DFT results

HSE06 predicts that the (010) surface of Sr4SbBr5 in C2/m (9.2 Å film) has a calculated minimum vertical band gap of 1.693 eV.
PBEsol gives Hf<sub>2</sub>MoRu in P4/mmm, tetragonal (remark: without LO-TO splitting) a top zone-centre optical mode of 207 1/cm.
LDA predicts that Sr<sub>2</sub>MgBi<sub>2</sub> in Cmc2<sub>1</sub>, orthorhombic has a calculated energy band gap of 0.44 eV.
SCAN+rVV10 gives tellurium on the sulfur site (Te<sub>S</sub>) (4-fold site) in AgAlS<sub>2</sub> in P3m1, trigonal (doped with 12.5% tellurium) a calculated largest eigenvalue gap in the neighborhood of the Fermi level of 1.429 eV and a calculated energy of the lowest unoccupied state relative to the highest occupied state of 1.429 eV. Experimentally, undoped AgAlS2 (I-42d) has a band gap of 3.13 eV (single crystal, room-temperature gap).
PBEsol gives a (001)-oriented surface of Ti<sub>3</sub>Ta<sub>2</sub>C<sub>4</sub> in C2/m, monoclinic (6.5 Å thick) a work function φ of 3.83 eV.
PBEsol predicts that a neutral native chlorine interstitial (Cl<sub>i</sub>) in haydeeite (MgH<sub>6</sub>Cu<sub>3</sub>O<sub>6</sub>Cl<sub>2</sub>) (36-atom cell, chemical potentials of the pure elements) has a ΔE<sub>f</sub> of 0.34 eV.
BLYP gives a (110) slab of ZrTiO<sub>4</sub> (thickness ≈ 7 Å, indexed as {100} in the underlying tetragonal cell, Se substituted for the outermost O) a work function φ of 5.11 eV.
r2SCAN gives a neutral native aluminum interstitial (Al<sub>i</sub>) in In<sub>3</sub>Al<sub>5</sub>P<sub>8</sub> in R3m, rhombohedral (48-atom simulation cell) a largest displacement magnitude among host-lattice atoms of 0.212 Å.
DD-PBE0 predicts that phosphorus on the selenium site (P<sub>Se</sub>) in BaLaCuS<sub>2</sub>Se in Cmcm, orthorhombic (substitution level 1/6) has a calculated largest eigenvalue gap in the neighborhood of the Fermi level of 1.165 eV, a total spin moment per cell of 1 Bohr magnetons and a maximum site-projected spin moment of 0.252 Bohr magnetons.
MACE-MPA-0 (machine-learned potential) gives a neutral iron-site vacancy (V<sub>Fe</sub>) (7-fold site) in Sc<sub>3</sub>Fe<sub>7</sub>Ga<sub>2</sub> in C2/m, monoclinic (36-atom cell, chemical potentials of the pure elements) a ΔE<sub>f</sub> of 1.73 eV.
optB88-vdW gives a neutral Br vacancy in Li2HfBr6 in P-31m (27-atom cell, from the pure elements) (remark: doubtful: it includes the strain energy of another functional's geometry) a ΔE<sub>f</sub> of 4.25 eV.
HSEsol gives a (101) slab of Nb<sub>8</sub>Ru (parent-cubic {310} orientation, thickness of about 9 Å, with replacement of the outermost niobium by tantalum) (remark: doubtful: this k-mesh is coarse for a metal) a work function φ of 3.85 eV.
PET-OMAD-S (machine-learned potential) gives Ag<sub>12</sub>Sn<sub>2</sub>BiSb in I4/mmm, tetragonal a polycrystalline transverse sound velocity of 1.550 km s⁻¹ and a Debye temperature from elastic wave velocities of 196.4 K.
PET-OMat-S (machine-learned potential) gives Ti2WCu4Al in P21/m an isotropic shear modulus μ (Hill approximation) of 36.76 GPa, a VRH-averaged elastic modulus E of 101.2 GPa, an isotropic Poisson ratio (VRH) of 0.377, an aggregate compressional wave velocity V<sub>P</sub> of 4.748 km s⁻¹, a polycrystalline transverse sound velocity of 2.112 km s⁻¹ and a Debye temperature from elastic wave velocities of 293.5 K.
PET-OMat-S (machine-learned potential) predicts that BaSrMgHgN in Pmmm, orthorhombic has a volume of 27.1 A^3/atom.
PET-MAD-S 1.6 (machine-learned potential) predicts that Sc<sub>6</sub>BiSb<sub>2</sub>Se<sub>3</sub> in C2/m, monoclinic has a volume of 23.1 A^3/atom.
r2SCAN+rVV10 predicts that Sc<sub>4</sub>RhPd<sub>3</sub> in P4/mmm, tetragonal has a DOS within ~0.4 eV of E<sub>F</sub> of 0.609 states/eV per atom.
r2SCAN+D3(BJ)-ATM predicts that a (010)-oriented surface of SrVO<sub>3</sub> in P2<sub>1</sub>/m, monoclinic (7.9 Å thick) has a valence band maximum below the vacuum level of 3.36 eV.
HISS predicts that a (10-11)-oriented surface of alpha-quartz GeO<sub>2</sub> in P3<sub>1</sub>21, trigonal (6.9 Å thick) (remark: doubtful: it includes the strain energy of another functional's geometry) has a γ<sub>surf</sub> of 1.42 J m⁻².
r2SCAN gives a (010)-oriented surface of CsNa<sub>2</sub>H<sub>3</sub> in Immm, orthorhombic (9.5 Å thick) a γ<sub>surf</sub> of 0.24 J m⁻².
HSE06 predicts that a (100)-oriented surface of BeCd<sub>4</sub>Te<sub>5</sub> in Imm2, orthorhombic (6.7 Å thick) has a γ<sub>surf</sub> of 0.25 J m⁻².
LDA gives boron on the nitrogen site (B<sub>N</sub>) (next to 5 Sc and 1 Ti) in Sc<sub>2</sub>TiN<sub>3</sub> in I4/mmm, tetragonal (substitution level 1/15) a DOS within ~0.4 eV of E<sub>F</sub> of 0.191 states/eV per atom.
PBEsol gives a (100) slab of Hf<sub>2</sub>Si (film thickness ~10 Å) a DOS within ~0.2 eV of E<sub>F</sub> of 0.703 states/eV per atom.
PBEsol gives a (101)-oriented surface of CoSn<sub>2</sub> in I4/mcm, tetragonal (6.1 Å thick) a γ<sub>surf</sub> of 0.95 J m⁻².
MACE-MPA-0 (machine-learned potential) gives the (101) surface of LaNi4Ge2 in I4/mcm (13.1 Å film) a γ<sub>surf</sub> of 1.30 J m⁻².
PBEsol gives YScFe<sub>2</sub>CGe<sub>2</sub> in Cm, monoclinic a volume of 14.8 A^3/atom.
PBEsol gives aluminum on the germanium site (Al<sub>Ge</sub>) (site 1 of 3) in La<sub>2</sub>Ni<sub>3</sub>PtGe<sub>4</sub> in C222, orthorhombic (substitution level 1/12) a substitutional energy of 0.20 eV.
vdW-DF-C09 predicts that the (11-20) surface of SrAg2Te2 in P-3m1 (11.6 Å film) (remark: doubtful: it includes the strain energy of another functional's geometry) has a γ<sub>surf</sub> of 0.56 J m⁻².
PBEsol gives the (10-10) surface of ScPt3Al2 in P63/mmc (3.7 Å film) a DOS within ~0.2 eV of E<sub>F</sub> of 0.584 states/eV per atom.
r2SCAN predicts that Ba<sub>2</sub>CN<sub>2</sub>Br<sub>2</sub> in C2/m, monoclinic has an E<sub>f</sub> of -1.75 eV/atom.
HSE06 predicts that a neutral Zr-on-Sb antisite in Zr10AlSnSb4 in C2 (32-atom cell) has a DOS within ~0.4 eV of E<sub>F</sub> of 0.572 states/eV per atom.
MACE-MPA-0 (machine-learned potential) gives a (110)-oriented surface of AgCu<sub>5</sub> in P4/mmm, tetragonal (7.5 Å thick) a γ<sub>surf</sub> of 1.17 J m⁻².